cubic K₂Hg(CN)₄ [Fd-3m, no. 227] by r²SCAN+D4 -> V/N 23.7 Å^3/atom [measured: volume = 23.61 Å³/atom (diffraction)]
tetragonal ScCu₂ [I4/mmm, no. 139] by rVV10 -> V/N 15.4 Å^3/atom
rocksalt UN by PET-OMATPES (a learned potential that was trained on r²SCAN), at its own relaxed structure and not DFT's -> V/N 14.5 Å^3/atom [measured: volume = 14.62 Å³/atom (diffraction)]
UO2 [Fm-3m] by revPBE -> V/N 13.5 Å^3/atom [measured: volume = 13.63 Å³/atom (diffraction)]
orthorhombic Ba₂HgS₅ [Pnma, no. 62] by revPBE -> V/N 30.0 Å^3/atom [measured: volume = 27.67 Å³/atom (293 K, diffraction)]
stannite Cu₂ZnGeSe₄ by DFT-PBEsol -> V/N 21.4 Å^3/atom [measured: volume = 21.73 Å³/atom (diffraction)]
orthorhombic Mg₂Cu [Fddd, no. 70] by PBE0 -> V/N 18.2 Å^3/atom [measured: volume = 18.22 Å³/atom (diffraction)]
orthorhombic FeOCl [Pmmn, no. 59] by r²SCAN+U+rVV10 -> V/N 16.4 Å^3/atom [measured: volume = 16.47 Å³/atom (diffraction)]
alpha-InCl [P2₁3, no. 198] by HSEsol -> V/N 28.1 Å^3/atom [measured: volume = 29.56 Å³/atom (diffraction)]
GdB6 [Pm-3m] by DFT (r2SCAN) -> V/N 9.8 Å^3/atom [measured: volume = 9.93 Å³/atom (diffraction)]
zincblende InAs by MACE-MPA-0 (a learned potential that was trained on PBE), at its own relaxed structure and not DFT's -> V/N 29.7 Å^3/atom [measured: volume = 27.79 Å³/atom (diffraction)]
FeB-type ZrSi by BLYP -> V/N 18.5 Å^3/atom [measured: volume = 17.41 Å³/atom (diffraction)]
tetragonal KO₂ by MS2 -> V/N 17.6 Å^3/atom [measured: volume = 18.16 Å³/atom (diffraction)]
delta-CsPbI₃ [Pnma, no. 62] by SCAN -> V/N 45.9 Å^3/atom [measured: volume = 44.39 Å³/atom (293 K, diffraction)]
Ni3S4 [Fd-3m] by B3LYP -> V/N 16.6 Å^3/atom [measured: volume = 16.05 Å³/atom (diffraction)]
monoclinic Sb₂O₅ [C2/c, no. 15] by vdW-DF3-opt2 -> V/N 11.8 Å^3/atom [measured: volume = 11.37 Å³/atom (diffraction)]
cubic Cs₂AgBiBr₆ [Fm-3m, no. 225] by DFT-PBEsol -> V/N 35.0 Å^3/atom
PbFCl-type SrClF by r²SCAN+D4 -> V/N 19.6 Å^3/atom [measured: volume = 19.74 Å³/atom (diffraction)]
cubic Ba₄Cu₃Ge₂₀ [Pm-3n, no. 223] by DFT (LDA) -> V/N 21.5 Å^3/atom [measured: volume = 22.53 Å³/atom (diffraction)]
tetragonal NdAlGe [I4₁md, no. 109] by r²SCAN+D4 -> V/N 22.1 Å^3/atom
graphite (C) [P6₃/mmc, no. 194] by HSEsol -> V/N 9.4 Å^3/atom [measured: volume = 8.82 Å³/atom (diffraction)]
NaBrO3 [P213] by HSE06+D3 -> V/N 14.5 Å^3/atom [measured: volume = 15.09 Å³/atom (diffraction)]
rock-salt CaS [Fm-3m] by MACE-MPA-0 (a learned potential that was trained on PBE), at its own relaxed structure and not DFT's -> V/N 23.4 Å^3/atom [measured: volume = 23.03 Å³/atom (diffraction)]
Na2SrGeS4 [R3c] by r²SCAN+rVV10 -> V/N 22.9 Å^3/atom [measured: volume = 23.15 Å³/atom (296 K, diffraction)]